First-principles data

HSE06@PBE run on WSSe [#164], nanosheet, thickness of 4 layers finished: computed band gap Eg = 1.3 eV [lab value: WSSe (P3m1): optical gap = 1.89 eV (film, 1 layer, 4 K, reflectance contrast and photoluminescence)]
rSCAN run on (100) ordered Si0.5Ge0.5 surface [#45], hydrogen-terminated film, 6.8 Å thick finished: computed band gap Eg = 0.8 eV [lab value: Si0.5Ge0.5 (alloy, amorphous): optical gap = 1.45 eV (film, hydrogenated a-Si,Ge:H, about 50 at.% Ge, glow discharge, Tauc plot)]
GGA-PBE run on LiCuInGaO4 [#156] finished: computed band gap Eg = 0.2 eV
WC run on (001) α-zirconium monosilicide surface [#62], film thickness 7.9 Å finished: computed band gap Eg = 0.0 eV [lab value: bulk ZrSi (B27, Pnma): band gap = 0 eV (metallic, no gap)]
HSE run on HfTaRu2O8 [#12] finished: computed band gap Eg = 0.0 eV
GGA-PBEsol run on (11-20) CuPt-type In0.5Ga0.5P surface, film thickness 4.0 Å finished: computed band gap Eg = 0.6 eV [lab value: bulk In0.5Ga0.5P (CuPt-ordered, R3m): band gap = 1.85 eV (298 K, ordered alloy, smallest gap observed)]
HSEsol run on (11-20) ordered Cd0.5Hg0.5S0.5Se0.5 surface [#156], film thickness 8.6 Å finished: computed band gap Eg = 1.9 eV
PBE+U run on (110) anatase titanium dioxide surface, film thickness 4.0 Å finished: computed band gap Eg = 2.3 eV [lab value: bulk TiO2 (anatase, I41/amd): band gap = 3.3 eV]
GGA-PBE run on TiCuAl4 [Amm2], (010) surface, 5.9 Å film finished: computed band gap Eg = 0.0 eV
HSE06@PBE run on antimony triselenide [#62], nanosheet, layer number N = 1 finished: computed band gap Eg = 1.4 eV [lab value: bulk Sb2Se3 (orthorhombic, Pnma): band gap = 1.2 eV]
GGA-PBE run on ordered Ba0.5Sr0.5TiO3 [#225] finished: computed band gap Eg = 1.9 eV [lab value: Ba0.5Sr0.5TiO3 (alloy, Pm-3m): optical gap = 3.96 eV (film)]
GGA-PBE run on LaRu2As2 [I4/mmm] finished: computed band gap Eg = 0.0 eV [lab value: band gap = 0 eV (a metal, no gap)]
GGA-PBE run on BaLa2ZrO6 [P21/c], (001) surface, 12.0 Å film finished: computed band gap Eg = 3.0 eV
HSE run on (11-20) CdHgZnSe3 surface [#156], film thickness 10.5 Å finished: computed band gap Eg = 1.9 eV
GGA-PBE run on Si3Ge3N8 [Pm] finished: computed band gap Eg = 3.0 eV
GGA-PBEsol run on TaNbC2 [P-3m1] finished: computed band gap Eg = 0.0 eV
revPBE+D3(BJ) run on (101) bismuth oxyselenide surface [#139], film thickness 11.1 Å finished: computed band gap Eg = 1.4 eV
DFT-LDA run on 4H-tin disulfide, nanosheet, layer number N = 1 finished: computed band gap Eg = 1.4 eV [lab value: bulk SnS2 (4-layer polytype, P63mc): band gap = 2.22 eV (optical absorption)]
GGA-PBE run on (100) tetragonal zirconium dioxide surface, film thickness 9.0 Å finished: computed band gap Eg = 3.1 eV [lab value: bulk ZrO2 (tetragonal, P42/nmc): band gap = 5.8 eV]
HSE03 run on ordered Cd0.25Hg0.25Zn0.5Cl2, nanosheet finished: computed band gap Eg = 3.7 eV
HSE run on YScNb2O8 [#3] finished: computed band gap Eg = 4.9 eV
GGA-PBEsol run on InSb, (110) film, about 9 Å thick, with As for the outermost Sb finished: computed band gap Eg = 0.6 eV
PBE+D3 run on Ruddlesden-Popper Ba2PbO4 [I4/mmm], (001) surface, 13.3 Å film finished: computed band gap Eg = 1.6 eV [lab value: Ba2PbO4 (I4/mmm): optical gap = 1.45 eV (from a Tauc plot, at an unstated temperature, by diffuse reflectance, on a powder)]
optB88-vdW run on osmium diselenide, slab cut parallel to the (001) plane, t ≈ 9 Å, outermost Se atoms replaced with Te finished: computed band gap Eg = 0.2 eV
GGA-PBEsol run on Mg5ZnO6 [#12] finished: computed band gap Eg = 3.5 eV
GGA-PBE run on (010) NbW2MoSi8 surface [#65], film thickness 7.9 Å finished: computed band gap Eg = 0.0 eV
HSE06@PBE run on thortveitite-type indium disilicate finished: computed band gap Eg = 4.4 eV
GGA-PBE run on Al3InGa2N6 [#1] finished: computed band gap Eg = 2.2 eV
HSE06@PBE run on 4H-SiC [P63mc], (10-10) surface, 10.7 Å film, hydrogen-capped finished: computed band gap Eg = 3.6 eV [lab value: bulk SiC (4H, P63mc): band gap = 3.2 eV (scanning tunnelling spectroscopy)]
HSE run on (11-20) AlB3N4 surface [#156], film thickness 5.4 Å finished: computed band gap Eg = 3.7 eV
HSE06@PBE run on (10-10) hexagonal zinc sulphide surface, film thickness 13.1 Å finished: computed band gap Eg = 3.5 eV [lab value: bulk ZnS (2H, P63mc): band gap = 3.91 eV (2 K, gap at Gamma)]
PBE+D3 run on Al2O3 [Pbcn] finished: computed band gap Eg = 5.5 eV [lab value: Al2O3 (phase not stated): band gap = 9.2 eV]